Simulation summary

PBE run on Co2GeSi (001) [P21], 8.9 Å thick film (remark: doubtful: it includes the strain energy of another functional's geometry) finished: surface energy σ = 1.8 J m⁻²
PBE run on Ca2AgSi, (010) film, about 8 Å thick (on the ordered crystal's own axes), with Hg for the outermost Ag finished: ⟨dNN⟩ = 2.858 angstrom, geometric thickness (center to center of the outermost atoms) = 6.123 angstrom, distance from a substituent to the closest unsubstituted atom of the slab = 2.589 angstrom
PBE run on CdHgSTe [R3m], (11-20) surface, 4.5 Å film finished: surface energy σ = 0.1 J m⁻²
PBE run on HfZrSi2O8 [I-4] finished: computed largest gap near EF = 4.269 eV, computed ε(lowest unoccupied) − ε(highest occupied) = 4.269 eV
MACE-MPA-0 (machine-learned potential) run on CoNiGeSi [P21] finished: bulk modulus B = 184 GPa
r2SCAN run on Zr2NiPtGe2 [P-4m2] finished: E_f = -1.0 eV/atom
PBE run on CdBiO2Br (010) [P21/m], 4.2 Å thick film (remark: doubtful: it includes the strain energy of another functional's geometry) finished: surface energy σ = 0.5 J m⁻²
SevenNet-l3i5 (machine-learned potential) run on La5Bi3 [P63/mcm], neutral B at an interstitial site (B(i)), 32-atom cell, La-rich growth conditions finished: ΔEf = -0.2 eV
r2SCAN run on D023-ZrGa3 (remark: doubtful: it includes the strain energy of another functional's geometry) finished: E_f = -0.5 eV/atom
PBEsol run on Ga5AlAs6 [P3m1], neutral Ga vacancy (V(Ga)) (site 2 of 5), simulation box of 36 atoms finished: average outward movement of the atoms coordinating the defect site = -0.307 angstrom, max. displacement of host atoms = 0.371 angstrom
PBEsol run on body-centered cubic vanadium metal (110), 8.4 Å thick film finished: surface energy σ = 2.7 J m⁻² [experimental value: V (bcc, Im-3m): mean surface energy = 2.5 J/m²]
PBEsol run on Lu4S5O [C2] finished: static εr = 19
HSE06@PBE run on rock-salt calcium monoselenide (001), 11.8 Å thick film finished: computed min. direct gap = 3.260 eV [experimental value: bulk CaSe (Fm-3m): smallest direct gap = 4.9 eV]
PBEsol run on ScGaN2 [P3m1], neutral interstitial N (N(i)), simulation box of 36 atoms finished: total spin moment per cell = 1 Bohr magnetons, largest local spin magnetic moment μ_spin = 0.356 Bohr magnetons
r2SCAN run on Sc2PBr3 [P4/mmm] finished: electronic density of states near the Fermi level (within about 0.4 eV) = 0.275 states/eV per atom
WC run on In4Al2N4AsP [Cm] (remark: doubtful: it includes the strain energy of another functional's geometry) finished: E_f = -0.2 eV/atom